Computed values

rhombohedral ordered EuGa0.5Al1.5 (R-3m) (-2.25% (0001) biaxial strain, out-of-plane dimension fixed) was studied in GGA-PBEsol, where its magnetic moment per atom equals 2.31 μ_B/atom.
Within DFT-LDA, SnSe2 (Ibam) (+1.5% uniaxial strain along [100]) is found to have a mean atomic volume of 29.1 Å³/atom. When unstrained SnSe2 (P-3m1) is measured, the volume is 25.74 Å³/atom (diffraction).
cubic caesium hexachloromolybdate(IV) (Cs2MoCl6) (Fm-3m) was studied in GGA-PBEsol, where its density ρ equals 3.613 g/cm³, its mean nearest-neighbour (NN) spacing equals 2.647 angstrom, its unit cell dimension a equals 10.18 angstrom and its ⟨d⟩ from the Mo site to its 6 NNs equals 2.373 angstrom. In experiments on it, a = 10.27 Å (powder).
hexagonal silicon dioxide (SiO2) (P6_222) (+1.5% (10-10) biaxial strain, out-of-plane dimension fixed) was studied in GGA-PBE (remark: doubtful), where its hole effective mass m_h* harmonically averaged over directions equals 2.680 m_e.
Within GFN1-xTB (tight binding), orthorhombic GeSi5 (Pmma) (P = 3 GPa) is found to have a mean atomic volume of 21.7 Å³/atom.
Within HSE, trigonal In2GaP3 (P3m1) is found to have a computed minimum direct energy gap of 1.475 eV.
Within PBE+D3(BJ), monoclinic Nb2W3S5Se5 (Cm) is found to have a density ρ of 7.508 g/cm³, a mean nearest-neighbour (NN) spacing of 2.463 angstrom, a unit cell dimension a of 12.38 angstrom, a unit-cell edge length b of 3.282 angstrom, a c-axis lattice parameter of 14.72 angstrom and a lattice angle β of the conventional cell of 106.9 deg.
Within r²SCAN, rhombohedral Zr2Ti2CN3 (R-3m) ((0001) plane strained biaxially by +0.75%) is found to have a computed electronic band gap of 0.00 eV.
tetragonal SrAl4 (I4/mmm) ((100) plane strained biaxially by -0.8%) was studied in r²SCAN, where its density of electronic states g(E) within roughly 0.2 eV on either side of the Fermi level equals 0.229 states/eV per atom, its elastic strain energy equals 0.942 meV per atom and its ⟨σ_∥⟩ (tension positive) equals -0.894 GPa.
Within PET-OMat-S (machine-learned potential), Pb2MoWO8 (I-4) (-2% uniaxial strain along [110]) is found to have an elastic strain energy of 1.694 meV per atom and a uniaxial normal stress (compression negative) of -1.762 GPa.
tetragonal MnFe4Co2Ni3 (P4mm) was studied in PET-OMat-S (machine-learned potential), where its elastic tensor component C44 equals 114.9 GPa, its isotropic Poisson ratio (VRH) equals 0.276, its polycrystalline longitudinal sound velocity equals 5.373 km s⁻¹, its isotropic aggregate V_S equals 2.987 km s⁻¹ and its Debye characteristic temperature from elastic data equals 444.0 K.
rhombohedral ordered PbSe0.5Te0.5 (R-3m) was studied in GGA-PBEsol, where its mean atomic volume equals 30.8 Å³/atom.
Within AM05, Ag2Cu2PF (P4mm) (at 10 GPa) is found to have a density of electronic states g(E) within roughly 0.2 eV on either side of the Fermi level of 0.224 states/eV per atom.
tetragonal tantalum disilicide (TaSi2) (I4/mmm) was studied in MACE-MPA-0 (machine-learned potential), where its mean atomic volume equals 14.6 Å³/atom. In the lab, TaSi2 (P6422) shows a volume of 14.47 Å³/atom (diffraction).
monoclinic Li4SiGeO6 (Cm) (-2.4% [001] uniaxial strain) was studied in vdW-DF2, where its CBM effective mass equals 0.64 m_e.
hexagonal VMoN2 (P6_3/mmc) was studied in GGA-PBEsol, where its density of electronic states g(E) within roughly 0.2 eV on either side of the Fermi level equals 0.302 states/eV per atom.
Within WC, tetragonal Sr2TiTaO6 (P4/mmm) is found to have a ΔE_f of -3.38 eV/atom.
tetragonal ZrAgGe (I4/mmm) (+1% [110] uniaxial strain, lateral dimensions fixed) was studied in GGA-PBE, where its density of electronic states g(E) within roughly 0.2 eV on either side of the Fermi level equals 0.288 states/eV per atom.
Within LAK, Fe2Co3Ni3 (P-4m2) is found to have a computed electronic band gap of 0.00 eV.
Within r²SCAN, orthorhombic lead zirconium oxide (PbZrO3) (Amm2) ((001) plane strained biaxially by +0.8%) is found to have a computed minimum direct energy gap of 3.331 eV.
Within PBEsol+SOC, trigonal PbSiCl6 (P312) (applied [11-20]–[0001] shear of +2.25%) is found to have a computed electronic band gap of 3.29 eV.
MgCo6Si4Ge2 (P3m1) (-1% biaxial strain in the (0001) plane) was studied in r²SCAN, where its mean atomic volume equals 11.8 Å³/atom.
Within r²SCAN, trigonal Sc3InGa2N6 (P3m1) ((0001) plane strained biaxially by -3.6%) is found to have an elastic strain energy of 48.41 meV per atom and a ⟨σ_∥⟩ (tension positive) of -20.98 GPa.
trigonal NaLiNbO2 (P3m1) (P = 10 GPa) was studied in GGA-PBE, where its density of electronic states g(E) within roughly 0.2 eV on either side of the Fermi level equals 0.326 states/eV per atom.
NbPtS4 (P2/m) (on the lattice of VPtS4) was studied in PBE+D3(BJ), where its density of electronic states g(E) within roughly 0.2 eV on either side of the Fermi level equals 0.627 states/eV per atom.
A sheet of MoO3 (+0.75% biaxial strain in its plane) was studied in GGA-PBEsol, where its ionization energy equals 8.51 eV.
tetragonal Ba2TiNbO6 (P4/mmm) was studied in PET-OMat-S (machine-learned potential), where its mean atomic volume equals 13.8 Å³/atom.
Ruddlesden-Popper distrontium titanate (I4/mmm) ((100) plane strained biaxially by -1.5%) was studied in rigid-ion Morse (force field) (remark: without LO-TO splitting), where its highest optical phonon frequency at Γ equals 726 cm⁻¹. Measurements on unstrained Sr2TiO4 (I4/mmm) find a highest zone-centre phonon of 578 cm⁻¹ (powder, Raman).
cubic HfNiPb (F-43m) was studied in GGA-PBEsol, where its Debye characteristic temperature from elastic data equals 295.8 K.
Within DFT-LDA, Re2SSeTe2 (P3m1) is found to have a density of electronic states g(E) within roughly 0.2 eV on either side of the Fermi level of 0.837 states/eV per atom.
Within GGA-PBE, O3-type NaCrS2 (R-3m) (-3% biaxial strain in the (0001) plane) (remark: without LO-TO splitting) is found to have a highest optical phonon frequency at Γ of 332 cm⁻¹.
TaV2MoO6 (R3) (+1% uniaxial strain along [0001], other dimensions held) was studied in GGA-PBEsol, where its magnetic moment per atom equals 0.32 μ_B/atom.